| Compound | Symmetry | System | Theory | Remark | Average volume per atom [A^3/atom] | lab value |
|---|---|---|---|---|---|---|
| Ta₃NaK₂O₉ | #164 | biaxially strained by -0.8% in the (0001) plane | DFT (PBEsol) | - | 12.4 | - |
| C₁₆H₁₁BrO | #14 | - | r²SCAN+D3(BJ) | doubtful: the cell isn't fully relaxed | 10.3 | volume 10.64 Å³/atom (153 K, diffraction) |
| C₆H₂B₂Cl₂O₄ | #2 | - | HSE06+D3 | - | 13.5 | volume 13.04 Å³/atom (100 K, diffraction) |
| BiSn₂Ni₃ | #63 | - | BEEF-vdW | - | 18.6 | - |
| CrMgF₅ | #15 | parallel (FM) spin order | DFT-LDA | - | 11.4 | - |
| Sr₃GeS | #221 | - | MACE-MPA-0 (machine-learned potential) | - | 35.7 | - |
| Ta₂Si₃C₂Ge₃ | #160 | - | DFT (PBEsol) | - | 16.0 | - |
| GaScY₂N₄ | #65 | - | PET-OMAD-S (machine-learned potential) | - | 12.6 | - |
| L12 InAg₃ | - | - | HSE03 | - | 18.7 | volume 17.79 Å³/atom (diffraction) |
| VCu₂NaS₄ | #111 | uniaxial strain ∥ [110]: -1.2% | r2SCAN meta-GGA | - | 24.5 | - |
| Pd2Sn | Cmc21 | - | DFT (PBEsol) | - | 16.8 | - |
| CrV₂Si₆ | #21 | biaxially strained by +2% in the (100) plane | r2SCAN meta-GGA | - | 12.6 | - |
| Al₂SSe₂ | #9 | uniaxial strain ∥ [001]: -0.5% | HSE06 hybrid DFT | - | 24.4 | - |
| ZnCN₂ | #194 | - | PET-OMat-S (machine-learned potential) | - | 11.0 | ZnCN2 (I-42d): volume 13.16 Å³/atom (293 K, diffraction) |
| Sn₃Si | #122 | - | DFT (PBEsol) | - | 24.0 | - |
| IrS₂ | #136 | - | r2SCAN meta-GGA | - | 17.6 | IrS2 (Pnma): volume 16.54 Å³/atom (diffraction) |